Calculated properties

- AlB2-type TaB2 (space group P6/mmm): rev-vdW-DF2 density of states within about 0.2 eV of the Fermi level 0.345 states/eV per atom, mean Fermi velocity 8.601 10⁵ m/s, shear modulus (Hill average) 197.6 GPa, Young's modulus (Hill average) 487.5 GPa, elastic constant C11 592.5 GPa, elastic constant C12 150.6 GPa; vs observed: shear modulus = 228 GPa (powder), Young's modulus = 550 GPa